BaAgBiTe3 (space group P21/m)
functional: PET-MAD-S 1.6 (machine-learned potential)
remark: without LO-TO splitting
highest phonon wavenumber at q = 0 (without LO–TO splitting): 123 cm⁻¹

Cd2Al (space group P-62m), on the lattice of Ag2Al
functional: PBEsol
mean nearest-neighbour distance: 2.731 angstrom
average distance from the Cd site to the atoms in its nearest-neighbour shell: 2.866 angstrom

Hf3S3SeTe2 (space group P31m)
functional: LDA
remark: doubtful: it includes the strain energy of another functional's geometry
formation energy: -1.32 eV/atom

FrRb2Ag3P2 (space group R-3m)
functional: PBEsol
remark: doubtful
static dielectric constant κ: 12.7

NbGe2 (niobium digermanide) (space group I4/mmm)
functional: HSE06
calculated E_gap: 0.00 eV
observed: NbGe2 (phase not stated): band gap 0 eV (metallic, no gap)

NbZnI4 (space group C2/m)
functional: r²SCAN+rVV10
mean atomic volume: 31.6 Å^3/atom

BaCu2GeSe4 (space group I222), +1.5% biaxial strain in the (001) plane
functional: r²SCAN
distance from Ge to its farthest first-shell neighbor: 2.388 angstrom
relative change in the (001) interplanar spacing: -1.184 %

K3NaCu2As2 (space group Pm)
functional: PET-OMat-S (machine-learned potential)
mean atomic volume: 26.9 Å^3/atom

HgMg3Se4 (space group Amm2)
functional: r²SCAN
formation energy: -1.16 eV/atom

Sc2IrNi3 (space group R-3m)
functional: SOGGA11
mean atomic volume: 15.2 Å^3/atom

GaAl2P3 (space group P3m1), +3% uniaxial strain along [0001]
functional: PBEsol
remark: without LO-TO splitting
highest phonon wavenumber at q = 0 (without LO–TO splitting): 429 cm⁻¹

Zr3Ti3C4 (space group C2)
functional: PBEsol
mean atomic volume: 13.4 Å^3/atom

2H graphite (carbon), +2% uniaxial strain along [1-100]
functional: rVV10
remark: doubtful; without LO-TO splitting
highest phonon wavenumber at q = 0 (without LO–TO splitting): 1542 cm⁻¹
observed: unstrained C (hexagonal graphite, P63/mmc): highest zone-centre phonon 1588 cm⁻¹ (298 K, E1u mode, infrared-active, infrared reflectance)

TiGeN2O (space group Cc)
functional: PBEsol
mean atomic volume: 15.4 Å^3/atom

tellurobismuthite (bismuth telluride), -3.6% uniaxial strain along [1-100]
functional: GFN1-xTB (tight binding)
mean atomic volume: 30.0 Å^3/atom
observed: unstrained Bi2Te3 (R-3m): volume 33.87 Å³/atom (diffraction)

TiIrCu (space group Cmcm), at 5 GPa
functional: PBEsol
density of states N(E) averaged over approximately E_F ± 0.2 eV: 0.405 states/eV per atom

NaAuTe (space group F-43m)
functional: PET-MAD-S 1.6 (machine-learned potential)
arithmetic mean of the Voigt and Reuss shear moduli: 19.09 GPa
modulus of elasticity (Hill average): 49.61 GPa
elastic stiffness coefficient c11: 62.67 GPa
elastic stiffness coefficient c12: 30.55 GPa
elastic stiffness coefficient c44: 21.42 GPa
Hill-averaged Poisson ratio: 0.300

β-silver cadmium iodide (space group I-42m), +2.4% biaxial strain in the (100) plane
functional: HISS
remark: without LO-TO splitting
highest phonon wavenumber at q = 0 (without LO–TO splitting): 142 cm⁻¹

YScW10 (space group C2/m)
functional: PBEsol
compression modulus: 239 GPa

NaMgAs (space group P-6m2)
functional: HSE06
formation energy: -0.53 eV/atom

Sr2Ga2Al2Te5S3 (space group P1)
functional: PET-MAD-S 1.6 (machine-learned potential)
mean atomic volume: 30.0 Å^3/atom

Zr2PdAl3 (space group R-3m)
functional: r²SCAN+SOC
calculated E_gap: 0.00 eV

GaN (gallium nitride)
functional: DD-RSH-CAM
calculated E_gap: 3.74 eV
observed: band gap 3.44 eV (2H, direct)

K3RbPd2H4 (space group Amm2)
functional: LDA
remark: doubtful: it includes the strain energy of another functional's geometry
formation energy: -0.30 eV/atom